[MACE-MPA-0 (machine-learned potential)] Ag5CuSn2 (space group Pm): E_f = 0.02 eV/atom
[GGA-PBE] KLaTi2O6 (space group P4/mmm): ρ = 5.042 g cm⁻³, ⟨d_NN⟩ = 2.114 Å, a = 3.931 Å, c = 7.881 Å, average of the 6 shortest interatomic distances from the Ti site = 1.975 Å
[r²SCAN] Sn3GeSi2N8 (space group Pm), -0.75% biaxial strain in the (100) plane: a = 8.142 Å, cell parameter along the b axis = 3.151 Å, c = 8.280 Å, ρ = 5.301 g cm⁻³, ⟨d_NN⟩ = 1.838 Å, shortest Ge–neighbor distance in the first coordination shell = 1.826 Å
[non-SCC DFTB (tight binding)] 4H-SiC (space group P63mc), +1.2% biaxial strain in the (0001) plane: ΔE vs. the undeformed cell = 4.718 meV per atom, average of the two in-plane principal stresses (tension taken as positive) = 5.671 GPa
[GGA-PBE] Y4Ni9Ga5 (space group R-3m): largest atomic spin magnetic moment = 0.000 μB
[CHGNet 0.3.0 (machine-learned potential)] L10 NiFe (space group P4/mmm), +0.5% biaxial strain in the (001) plane (remark: without LO-TO splitting): highest phonon wavenumber at q = 0 (without LO–TO splitting) = 155 cm^-1
[MACE-MPA-0 (machine-learned potential)] TaVH (space group Cm): atomic volume = 11.5 Å3/atom
[PW91] Pb2TlTaO6 (space group Fm-3m): atomic volume = 14.8 Å3/atom
[PBE+D3(BJ)] Al4Se3Te3 (space group P2/m), +0.5% biaxial strain in the (001) plane: largest Se–ligand distance in the first coordination shell = 2.845 Å, out-of-plane strain ε_⊥ for the (001) orientation = -0.293 %
[GGA-PBEsol] HfMoN2 (space group P-3m1), +1% biaxial strain in the (0001) plane (remark: doubtful): N(E) within ~0.2 eV of E_F = 0.279 states/eV per atom
[PBE+D3] zinc-blende CdS (space group F-43m): atomic volume = 25.0 Å3/atom; vs measured: volume = 24.81 Å³/atom (diffraction)
[GGA-PBEsol] HfTa2C3 (space group I4/mmm): N(E) within ~0.4 eV of E_F = 0.284 states/eV per atom
[PET-MAD-S 1.6 (machine-learned potential)] HfNbCN (space group R3m), -0.5% uniaxial strain along [0001]: ΔE vs. the undeformed cell = 0.292 meV per atom, tension-positive uniaxial stress = -1.643 GPa
[GGA-PBEsol] TaNbMoP3 (space group R3), -0.8% biaxial strain in the (10-10) plane: N(E) within ~0.2 eV of E_F = 0.409 states/eV per atom, ΔE vs. the undeformed cell = 2.605 meV per atom, average of the two in-plane principal stresses (tension taken as positive) = -3.304 GPa
[GGA-PBEsol] WMnCo2P2 (space group Pmn21), +3% biaxial strain in the (100) plane: net magnetization = 0.60 μB per atom
[GGA-PBEsol] Mg2TiSnO6 (space group R3), -2.4% biaxial strain in the (10-10) plane: c = 13.63 Å, ρ = 4.938 g cm⁻³, ⟨d_NN⟩ = 1.952 Å, shortest Sn–neighbor distance in the first coordination shell = 1.994 Å, largest Sn–ligand distance in the first coordination shell = 2.176 Å, out-of-plane strain ε_⊥ for the (10-10) orientation = 1.935 %
[AM05] galena (PbS), at 3 GPa (remark: doubtful: the gap is so narrow that the bands may be inverted): conduction-band effective mass = 0.12 m_e; vs measured: PbS (Fm-3m): electron mass = 0.16 m_e (300 K, n-type, 1-17e17 cm-3, apparent Faraday mass assuming spherical energy surfaces, Faraday rotation)
[SevenNet-l3i5 (machine-learned potential)] Sr3Ti2SnO9 (space group P4/mmm) (remark: without LO-TO splitting): highest phonon wavenumber at q = 0 (without LO–TO splitting) = 761 cm^-1
[PET-OMat-S+D3(BJ) (machine-learned potential)] Ta2O5 (space group Pmm2): atomic volume = 12.6 Å3/atom; vs measured: Ta2O5 (Pmmm): volume = 12.73 Å³/atom (diffraction)
[r²SCAN] LaHo3N4 (space group Pm-3m): largest atomic spin magnetic moment = 3.947 μB
[GGA-PBE] BaPbTi2O6 (space group I4mm): atomic volume = 14.2 Å3/atom
[HSE] Ge3S2Se (space group P2/m) (remark: doubtful: the step to a band edge, which was taken from another method's bands, may not hold here): calculated bandgap energy = 0.00 eV
[HSE06@PBE] SnSi5C6 (space group C2), at 15 GPa: calculated bandgap energy = 2.28 eV
[GGA-PBEsol] BaSrRu2O6 (space group Fm-3m), -1% biaxial strain in the (111) plane: N(E) within ~0.2 eV of E_F = 0.548 states/eV per atom, spin polarization near the Fermi level = 7.23 %, largest atomic spin magnetic moment = 0.787 μB, ΔE vs. the undeformed cell = 2.725 meV per atom, average of the two in-plane principal stresses (tension taken as positive) = -3.148 GPa